Simulation summary

HSE run on ordered Cd0.75Zn0.25O (Pmn2_1, #31), S at the O position (S_O) (site 2 of 3), substituted fraction x = 1/16 finished: calculated max. energy gap near EF = 1.268 eV, calculated occupied-unoccupied gap = 1.268 eV; vs lab value: undoped Cd0.75Zn0.25O (alloy, Fm-3m): optical gap 2.8 eV
HSE run on B3Ba4N6Na (Im-3m, #229), Sr at the Ba position (Sr_Ba), substituted fraction x = 1/16 finished: calculated max. energy gap near EF = 3.209 eV, calculated occupied-unoccupied gap = 3.209 eV
HSE run on PbSnSSe (Pm), neutral S vacancy (next to 1 Pb and 2 Sn), 32-atom cell finished: calculated max. energy gap near EF = 0.573 eV, calculated occupied-unoccupied gap = 0.573 eV
HISS run on pyrite-type palladium dinitride (Pa-3, #205) (remark: doubtful: the k-points may have missed a band edge, or a crossing of bands) finished: calculated max. energy gap near EF = 0.360 eV, calculated occupied-unoccupied gap = 0.360 eV
HSE run on GaN5Sc2Y2 (R3m, #160), neutral vacant Sc site (Va_Sc) (site 2 of 2), 30-atom host supercell (remark: doubtful: the moment doesn't fit the electron count, so bands are partly filled on this k-mesh) finished: calculated max. energy gap near EF = 1.420 eV, calculated occupied-unoccupied gap = 0.000 eV, total spin magnetic moment of the cell = 2.5 μB, largest single-site spin moment (m_max) = 0.358 μB
GGA-PBEsol run on ordered Ga0.5Al0.5N (P3m1, #156) finished: calculated max. energy gap near EF = 2.526 eV, calculated occupied-unoccupied gap = 2.526 eV
HSE run on ordered AlP0.875As0.125 (Amm2, #38) finished: calculated max. energy gap near EF = 2.132 eV, calculated occupied-unoccupied gap = 2.132 eV
DFT-LDA run on chalcopyrite zinc silicon diarsenide, Te at the Si position (Te_Si), substituted fraction x = 1/10 finished: calculated max. energy gap near EF = 0.466 eV, calculated occupied-unoccupied gap = 0.466 eV; vs lab value: undoped ZnSiAs2 (I-42d): band gap 1.74 eV (experimental pseudodirect gap quoted from Landolt-Börnstein)
r2SCAN+D3(BJ)-ATM run on monoclinic double perovskite CaMoO6Sr2 finished: calculated max. energy gap near EF = 2.775 eV, calculated occupied-unoccupied gap = 2.775 eV; vs lab value: band gap 2.7 eV (powder, diffuse reflectance)
optB88-vdW run on GaIn2P3 (P2_1, #4), Cd at the In position (Cd_In) (site 2 of 2), substituted fraction x = 1/8 finished: calculated max. energy gap near EF = 0.576 eV, calculated occupied-unoccupied gap = 0.000 eV
HSE run on Cu2HgSiS4 (Pmn21), Ti substituting for Hg, 1 in 4 (remark: doubtful) finished: calculated max. energy gap near EF = 1.197 eV
HSE06+D3(BJ) run on ZrS3 (zirconium trisulphide) (P2_1/m, #11), Ge at the S position (Ge_S) (site 2 of 3), substituted fraction x = 1/24 (remark: doubtful) finished: calculated max. energy gap near EF = 0.877 eV; vs lab value: undoped ZrS3 (monoclinic, P21/m): optical gap 2.17 eV (single crystal, optical transmission)
HSE run on pseudo-hollandite Cr5Se8Tl, neutral vacant Se site (Va_Se) (site 4 of 4), 28-atom host supercell finished: calculated max. energy gap near EF = 0.487 eV, calculated occupied-unoccupied gap = 0.487 eV, total spin magnetic moment of the cell = 32 μB, largest single-site spin moment (m_max) = 3.615 μB
HSE run on Sr2AlNbO6 (strontium aluminum niobate) (Fm-3m, #225), Ir at the Nb position (Ir_Nb), substituted fraction x = 1/4 finished: calculated max. energy gap near EF = 2.189 eV, calculated occupied-unoccupied gap = 1.376 eV, total spin magnetic moment of the cell = 2 μB, largest single-site spin moment (m_max) = 1.199 μB
DD-RSH-CAM run on CaMg3O4 (Cmmm, #65) finished: calculated max. energy gap near EF = 7.692 eV, calculated occupied-unoccupied gap = 7.692 eV
DFT-LDA run on Al2SSe2 (I4_1md, #109), Te at the S position (Te_S), substituted fraction x = 1/6 finished: calculated max. energy gap near EF = 2.252 eV, calculated occupied-unoccupied gap = 2.252 eV
mBJ run on AlGa3InN6Sc (R3, #146) finished: calculated max. energy gap near EF = 2.975 eV, calculated occupied-unoccupied gap = 2.975 eV
r2SCAN+D4 run on trigonal silver fulminate (AgCNO) finished: calculated max. energy gap near EF = 3.324 eV, calculated occupied-unoccupied gap = 3.324 eV
DFT-LDA run on As4Ca5P4 (C2/m, #12), neutral vacant Ca site (Va_Ca) (site 2 of 3), 26-atom host supercell (remark: doubtful: the moment doesn't fit the electron count, so bands are partly filled on this k-mesh) finished: calculated max. energy gap near EF = 0.768 eV, calculated occupied-unoccupied gap = 0.000 eV
HSE run on ordered ZnS0.5Te0.5 (Cm, #8), neutral vacant S site (Va_S) (site 1 of 3), 36-atom host supercell finished: calculated max. energy gap near EF = 1.008 eV, calculated occupied-unoccupied gap = 1.008 eV; vs lab value: undoped ZnS0.5Te0.5 (alloy): band gap 2.36 eV
HSE run on SrSnO3 (strontium tin oxide) (Imma, #74), Ti at the Sr position (Ti_Sr), substituted fraction x = 1/8 finished: calculated max. energy gap near EF = 1.873 eV, calculated occupied-unoccupied gap = 1.123 eV; vs lab value: SrSnO3 (Pnma): optical gap 3.88 eV (298 K, direct allowed, undoped sample, UV-visible absorption)
DD-r2SCANH run on chalcopyrite magnesium silicon diphosphide (I-42d, #122) finished: calculated max. energy gap near EF = 2.224 eV, calculated occupied-unoccupied gap = 2.224 eV; vs lab value: band gap 2.2 eV
vdW-DF2 run on Ge2Si3 (I-4m2) finished: calculated max. energy gap near EF = 0.716 eV, calculated occupied-unoccupied gap = 0.716 eV
HSE run on ferroelectric LiNbO3 (R3c), Ni substituting for Li, 1 in 8 finished: calculated max. energy gap near EF = 3.915 eV, calculated occupied-unoccupied gap = 0.000 eV, total spin magnetic moment of the cell = 1 μB, largest single-site spin moment (m_max) = 1.688 μB; vs lab value: LiNbO3 (R3c): optical gap 3.72 eV (single crystal, undoped)
r²SCAN run on ordered In0.625Al0.375As (Cm, #8), Fe at the Al position (Fe_Al) (site 2 of 3), substituted fraction x = 1/6 finished: calculated max. energy gap near EF = 0.248 eV, calculated occupied-unoccupied gap = 0.248 eV
r²SCAN run on orthorhombic silver gallium disulfide, Se at the S position (Se_S) (site 2 of 2), substituted fraction x = 1/16 finished: calculated max. energy gap near EF = 1.658 eV, calculated occupied-unoccupied gap = 1.658 eV; vs lab value: AgGaS2 (Pna21): band gap 2.7 eV (nanostructure, 295 K, optical absorption)
r2SCAN0 run on ordered Mg0.4Zn0.6S (Imm2, #44) finished: calculated max. energy gap near EF = 4.701 eV, calculated occupied-unoccupied gap = 4.701 eV
HSE run on In4AlP2As3 (Imm2), S substituting for P (next to 4 In), 1 in 6 finished: calculated max. energy gap near EF = 0.862 eV, calculated occupied-unoccupied gap = 0.000 eV
HSE run on ordered Sc0.2In0.8N (Cm, #8), neutral vacant N site (Va_N) (site 2 of 5), 30-atom host supercell finished: calculated max. energy gap near EF = 1.309 eV, calculated occupied-unoccupied gap = 0.226 eV, total spin magnetic moment of the cell = 1 μB, largest single-site spin moment (m_max) = 0.077 μB
HSE run on MoO3 (P1), neutral Mo vacancy (site 1 of 4), 32-atom cell finished: calculated max. energy gap near EF = 2.238 eV, calculated occupied-unoccupied gap = 2.238 eV; vs lab value: undoped MoO3 (Pnma): optical gap 3.05 eV (approximate)
HSE run on fergusonite yttrium orthoniobate, Bi at the Nb position (Bi_Nb), substituted fraction x = 1/4 finished: calculated max. energy gap near EF = 3.540 eV, calculated occupied-unoccupied gap = 3.540 eV; vs lab value: undoped YNbO4 (monoclinic fergusonite, C2/c): band gap 4.56 eV (powder, 300 K, diffuse reflectance)
HSE run on Mg2N4SiSn (P222_1, #17), neutral vacant Si site (Va_Si), 32-atom host supercell (remark: doubtful: two programs disagree under PBEsol) finished: calculated max. energy gap near EF = 1.254 eV, total spin magnetic moment of the cell = 4 μB